DFT results

Cu₃Se₂ (R32, No. 155) (using the Pd₃Se₂ cell parameters) was studied in HSE06, where its computed band gap equals 0.00 eV.
Within PET-OMAD-S (machine-learned potential), ordered Ga₀.₅Al₀.₅As₀.₇₅Sb₀.₂₅ (C2, No. 5) is found to have a lowest optical phonon at the zone centre (negative if imaginary) of 73.85 cm⁻¹.
Within r²SCAN, fergusonite LuNbO4 (C2/c) is found to have a density of 7.745 g/cm³, a mean distance to the nearest neighbour of 1.945 Å, a lattice constant a of 7.014 Å, a lattice constant b of 10.83 Å, a lattice constant c of 5.054 Å and a β of the conventional cell of 132.2 °. When it is measured, a = 6.981, b = 10.827, c = 5.041 Å (single crystal, single-crystal X-ray diffraction, on the paper's own axes).
Sc2InGa2N5 (I4mm) was studied in PBEsol (remark: doubtful), where its mean electronic relative permittivity equals 10.69 and its long-wavelength refractive index (mean over directions) equals 3.269.
Ba2Bi2O2TeS2 (C2/m) was studied in r²SCAN, where its mean electron effective mass equals 0.37 electron masses.
BaCuF₄ (P4/mbm, No. 127) was studied in WC, where its computed band gap equals 1.15 eV.
Cs₃TaS₂Se₂ (Fmm2, No. 42) was studied in PBEsol, where its lowest optical phonon at the zone centre (negative if imaginary) equals 34.75 cm⁻¹, its mean electronic relative permittivity equals 3.876 and its long-wavelength refractive index (mean over directions) equals 1.969.
FeGaGe (F-43m) was studied in PBEsol+DMFT, where its largest lasting moment of a d shell in the paramagnet equals 0.647 μB, its largest instantaneous moment of a d shell equals 1.796 μB and its mass enhancement of the quasiparticles equals 1.645.
CaSnN2 (I-42d) was studied in r²SCAN, where its lowest optical phonon at the zone centre (negative if imaginary) equals 154.4 cm⁻¹.
Within v2-sregTM, BaHfAs₂ (R3̄m, No. 166) is found to have a density of states within about 0.2 eV of the Fermi level of 0.160 states/eV per atom and a mean Fermi velocity of 5.209 10⁵ m/s.
Within HSEsol, Y6MoO12 (R-3) (+1.5% uniaxial strain along [11-20]) is found to have a computed band gap of 3.61 eV.
ordered Ga₀.₈Al₀.₂As₀.₄Sb₀.₆ (Imm2, No. 44) was studied in GW (G0W0 from r²SCAN), where its computed smallest direct gap equals 1.013 eV.
Within r²SCAN+rVV10, TiSnPtSe₆ (P312, No. 149) (pressurized to 6 GPa) (remark: without LO-TO splitting) is found to have a highest zone-center phonon frequency of 254 cm⁻¹.
Within HSE06, ordered Mg₀.₂₅Cd₀.₇₅Te (R3m, No. 160) is found to have a computed smallest direct gap of 1.825 eV.
Within AM05, CaY₃ (P6̄m2, No. 187) is found to have a computed band gap of 0.00 eV.
Within r²SCAN, In₃GaAsN₂Sb (Cm, No. 8) is found to have a density of 6.264 g/cm³, a mean distance to the nearest neighbour of 2.227 Å, a lattice constant a of 13.12 Å, a lattice constant b of 3.845 Å, a lattice constant c of 6.818 Å and a β of the conventional cell of 100.1 °.
ordered AlP₀.₂As₀.₆Sb₀.₂ (R3m, No. 160) was studied in r²SCAN, where its density equals 3.602 g/cm³, its mean distance to the nearest neighbour equals 2.454 Å, its lattice constant a equals 4.054 Å, its lattice constant c equals 49.78 Å and its mean distance from the Al site to its 4 nearest neighbours equals 2.487 Å.
Cs2SnCd2Te4 (C2/m) was studied in PET-OMat-S (machine-learned potential), where its volume equals 40.0 Å³ per atom.
CrCuTe4 (P2/m) (+3% biaxial strain in the (100) plane) was studied in r²SCAN, where its longest distance from Cu to its first shell of neighbours equals 2.599 Å and its strain normal to the (100) plane equals -1.626 %.
Within r²SCAN, L12 Pd₃Cu is found to have a resistivity at 300 K of 5.7 μΩ cm.
RuCoNiAl3 (P4mm) was studied in r²SCAN, where its density of states within about 0.2 eV of the Fermi level equals 0.345 states/eV per atom.
Within r²SCAN, Fe₂Co₄NiPtB₄ (Amm2, No. 38) is found to have a volume of 9.3 Å³ per atom.
Within PBEsol, NaCaLaBr6 (P3) (-1.5% biaxial strain in the (11-20) plane) (remark: without LO-TO splitting) is found to have a highest zone-center phonon frequency of 155 cm⁻¹.
CuNiSb2 (P-3m1) was studied in HISS, where its density of states within about 0.2 eV of the Fermi level equals 0.282 states/eV per atom and its mean Fermi velocity equals 9.252 10⁵ m/s.
Within SCAN+rVV10, PdCuSi₂ (P4/mmm, No. 123) (remark: doubtful: it includes the strain energy of another functional's geometry) is found to have a formation energy of 0.00 eV per atom.
Within PBEsol+D3(BJ), SbTe₂ (C2/m, No. 12) (remark: doubtful: it includes the strain energy of another functional's geometry) is found to have a formation energy of 0.00 eV per atom.
Within PBEsol, HfTiN (P4/nmm) is found to have a density of states within about 0.2 eV of the Fermi level of 0.523 states/eV per atom, a shear modulus (Hill average) of 118.4 GPa, a Young's modulus (Hill average) of 296.6 GPa, an elastic constant C11 of 350.6 GPa, an elastic constant C12 of 160.1 GPa and an elastic constant C13 of 125.6 GPa.
Within PET-MAD-S 1.6+D3(BJ) (machine-learned potential), Ga7As6Bi (I-4m2) is found to have an elastic constant C44 of 50.44 GPa, a Poisson's ratio (Hill average) of 0.243, a longitudinal speed of sound in a polycrystal of 4.412 km/s, a transverse speed of sound in a polycrystal of 2.569 km/s and an elastic Debye temperature of 295.7 K.
Na₂AuH₅ (I4mm, No. 107) was studied in PBEsol+D3, where its elastic constant C13 equals 15.83 GPa, its elastic constant C33 equals 37.48 GPa, its elastic constant C44 equals 14.78 GPa, its Poisson's ratio (Hill average) equals 0.254, its longitudinal speed of sound in a polycrystal equals 3.040 km/s and its transverse speed of sound in a polycrystal equals 1.746 km/s.
ordered Al₀.₆Ga₀.₄P₀.₂As₀.₈ (Imm2, No. 44) (pressurized to 1 GPa) was studied in HSE06, where its longest distance from P to its first shell of neighbours equals 2.391 Å and its change in volume equals -1.253 %.
Within mBEEF, ordered KMgP₀.₅As₀.₅ (P4mm, No. 99) is found to have a formation energy of -0.80 eV per atom.
LiBaInSb₂ (I4̄m2, No. 119) was studied in HSE06, where its computed smallest direct gap equals 0.545 eV.